Computed values

Experimentally, CaS (Fm-3m) has a volume of 23.03 Å³/atom (diffraction). We ran r²SCAN on rock-salt CaS in Fm-3m and found that its cell volume per atom is 23.2 Å³/atom.
We ran rev-vdW-DF2 on ZnSnSSe in P63mc and found that its cell volume per atom is 26.7 Å³/atom.
When ReIr3 intermetallic in P63/mmc is calculated with MACE-MPA-0 (machine-learned potential), the cell volume per atom is 14.4 Å³/atom.
When Al5N3PAs in C2221 is calculated with HSE06, the cell volume per atom is 14.0 Å³/atom.